When orthorhombic Ag2CaSiS4 (space group Pmn2_1, #31) is calculated with DFT (PBEsol), the formation energy is -0.8 eV per atom.
We ran DFT (PBEsol) on tetragonal ZrCoZn5 (space group P4/mmm, #123) (ε_biax = -2.4% in the (001) plane, all other strains zero) and found that its computed band gap Eg is 0.0 eV.
We ran HSE06 hybrid DFT on cubic LiAu2 (space group Fd-3m, #227) and found that its formation energy is -0.3 eV per atom.
When tetragonal K3Tl2Br5 (space group I4/mmm, #139) is calculated with HSE06 hybrid DFT, the computed Eg (direct) is 3.457 eV.
When a 2D sheet of WMoS3Se (-2% in-plane uniaxial strain perpendicular to the shortest lattice vector) is calculated with DFT (PBEsol), the lowest zone-center optical phonon frequency (negative if imaginary) is 130.0 cm-1.
When tetragonal magnesium zirconate (space group P4mm, #99) is calculated with vdW-DF2, the formation energy is -3.2 eV per atom.
We ran rev-vdW-DF2 on orthorhombic sulfur dioxide (space group Aea2, #41) (ε = +2% along [010], all other strain components zero) and found that its conduction-band effective mass is 2.60 m0.
When zinc silicate phase II (pressurized to 2.5 GPa) is calculated with r2SCAN meta-GGA, the mean atomic volume is 11 A^3/atom. In the lab, Zn2SiO4 (R-3) at ambient pressure shows a volume of 12.52 Å³/atom (diffraction).
When manganese aluminum boride MAB phase is calculated with r2SCAN+rVV10, the density of states within about 0.2 eV of the Fermi energy is 0.320 states/eV per atom, the electron spin polarization in an energy window around EF is 65.09 % and the maximum local spin moment is 0.533 μB. As measured, it has an ordered moment of 0.71 μB (for Mn, at 1.6 K, by neutron diffraction).
We ran r2SCAN meta-GGA on tetragonal RbKZrCl6 (space group I-4, #82) and found that its K0 is 13 GPa.
We ran r2SCAN+rVV10 on trigonal Sn3S3Se2Te (space group P3m1, #156) (ε_biax = +1.6% in the (0001) plane, all other strains zero) (remark: doubtful: the average over energy may be far from the value at the Fermi level itself, and can even change the other way) and found that its density of states within about 0.2 eV of the Fermi energy is 0.132 states/eV per atom.
When hexagonal CoAl6Ge2 (space group P-62c, #190) is calculated with r2SCAN meta-GGA (remark: doubtful: a label or description may not fit the structure that was computed), the total energy minus that of the P-62m configuration in which 50% of pairs are unlike is 191.8 meV/atom.
We ran AM05 on Mg2ScPd9 (space group R-3m) and found that its density of states within about 0.4 eV of the Fermi energy is 0.649 states/eV per atom.
When rhombohedral Mg5Zn2Se3Te4 (space group R3m, #160) is calculated with PET-OMAD-S (machine-learned potential), the lowest zone-center optical phonon frequency (negative if imaginary) is 17.56 cm-1.
We ran PET-OMat-S (machine-learned potential) on orthorhombic CuCoSnSe4 (space group Imma, #74) and found that its mean atomic volume is 21 A^3/atom.
We ran r2SCAN meta-GGA on Mg2HgCdTe4 (space group P3m1) and found that its K0 is 39 GPa.